Q: What does DFT (r2SCAN) give for Hg2Mg4S3Te3 [P1, triclinic]?
A: The static permittivity is 10.9.

Q: What does PET-OMat-S+D3(BJ) (machine-learned potential) give for AgHg2Te4Tl [I-42m, tetragonal]?
A: The shear modulus (Hill average) is 12.52 GPa, the Young's modulus (Hill average) is 33.88 GPa, the elastic constant C11 is 46.93 GPa, the elastic constant C12 is 33.91 GPa, the elastic constant C13 is 33.74 GPa and the elastic constant C33 is 48.59 GPa.

Q: What does optPBE-vdW give for FeHf5S6 [P-31m, trigonal] (remark: not the ground state)?
A: The density of states within about 0.4 eV of the Fermi level is 0.540 states/eV per atom, the spin polarisation near the Fermi level is 4.36 % and the largest spin moment on one atom is 2.794 μB.

Q: What does DFT (PBEsol) give for ClILi [P1, triclinic] (remark: without LO-TO splitting)?
A: The top optical phonon is 344 cm⁻¹.

Task: estimate the HSE03 result for ordered PbGe0.5Sn0.5 [P3m1, trigonal] (-2.4% (0001) biaxial strain).
Answer: density of states within about 0.2 eV of the Fermi level 0.132 states/eV per atom, energy relative to the unstrained cell 10.86 meV/atom and mean in-plane stress, positive in tension -2.145 GPa

Task: estimate the MACE-MPA-0 (machine-learned potential) result for ordered Cd0.75Zn0.25Se0.25Te0.75 [Cm, monoclinic].
Answer: volume 33.2 Å³ per atom

Task: estimate the DFT (r2SCAN) result for BeZn4S5 [I-4m2] (+1.2% biaxial strain in the (001) plane).
Answer: lattice constant a 3.771 Å, lattice constant c 26.27 Å, density 3.830 g/cm³, mean distance to the nearest neighbour 2.284 Å, shortest distance from Be to its first shell of neighbours 2.185 Å and longest distance from Be to its first shell of neighbours 2.185 Å

Task: estimate the r2SCAN+SOC result for C3WZr5 [P3m1, trigonal].
Answer: energy of formation -0.58 eV per atom

Task: estimate the DFT (PBEsol) result for As2In4NSb [I-4, tetragonal].
Answer: energy of formation -0.01 eV per atom

Q: What does LAK give for AuInNi2 [I-4m2, tetragonal] (remark: doubtful: it includes the strain energy of another functional's geometry)?
A: The energy of formation is 0.07 eV per atom.

Q: What does PET-OMAD-S (machine-learned potential) give for La2PdIrGa4 [Amm2] (remark: doubtful: it relaxed to a cell whose proportions differ from the given one's by over 8%)?
A: The volume is 19.5 Å³ per atom.

Q: What does DFT (PBEsol) give for ordered Mg0.5Cd0.25Hg0.25Se [I-42m, tetragonal]?
A: The volume is 27.3 Å³ per atom.

Q: What does hybrid DFT (HSE06) give for Hf2OSn2 [P4/mmm, tetragonal]?
A: The computed band gap is 0.00 eV.

Task: estimate the hybrid DFT (HSE06) result for fluorite-type AuIn2 ([111] axis strained uniaxially by -1.6%) (remark: without LO-TO splitting).
Answer: top optical phonon 122 cm⁻¹

Q: What does DFT (r2SCAN) give for Ba2CaMgN8 [C2, monoclinic] (remark: doubtful: the cell and its end members may not have kept one structure)?
A: The energy of mixing from BaCaN4 and BaMgN4 in the C2 structure is 31.86 meV/atom.

Task: estimate the PBEsol+SOC result for KIrS2 [R3m].
Answer: hole mass (harmonic mean over directions) 1.057 m_e, shear modulus (Hill average) 39.84 GPa, Young's modulus (Hill average) 101.7 GPa, elastic constant C11 167.8 GPa and elastic constant C12 60.38 GPa

Q: What does DFT (r2SCAN) give for AsMgPSi [I212121, orthorhombic]?
A: The mean electron mass is 0.35 electron masses.

Task: estimate the SevenNet-l3i5 (machine-learned potential) result for Er2O2Sb [I4/mmm, tetragonal] (constrained to the La2SbO2 lattice).
Answer: lowest optical phonon at the zone centre (negative if imaginary) 23.98 cm⁻¹

Q: What does DFT (PBEsol) give for BeSe2Zn [Pna21, orthorhombic] (P = 1.5 GPa)?
A: The lowest optical phonon at the zone centre (negative if imaginary) is 64.68 cm⁻¹, the mean electronic relative permittivity is 6.694 and the long-wavelength refractive index (mean over directions) is 2.587.

Task: estimate the r2SCAN+D3(BJ) result for MgO.
Answer: volume 9.2 Å³ per atom
When it is measured, the volume is 9.34 Å³/atom (300 K, diffraction).

Task: estimate the DFT (LDA) result for VNiSi [Imma].
Answer: density of states within about 0.2 eV of the Fermi level 0.813 states/eV per atom

Task: estimate the MACE-MPA-0 (machine-learned potential) result for V2Cr3 [I4/mmm].
Answer: volume 12.4 Å³ per atom

Q: What does DFT (PBEsol) give for MoSi2-type AlCr2 ([100] axis strained uniaxially by +2%)?
A: The density of states within about 0.2 eV of the Fermi level is 0.860 states/eV per atom, the mean Fermi velocity is 2.690 10⁵ m/s, the energy relative to the unstrained cell is 4.270 meV/atom and the uniaxial stress, positive in tension is 5.497 GPa.

Q: What does DFT (PBEsol) give for TiNi5 [Cmmm]?
A: The density of states within about 0.2 eV of the Fermi level is 1.050 states/eV per atom.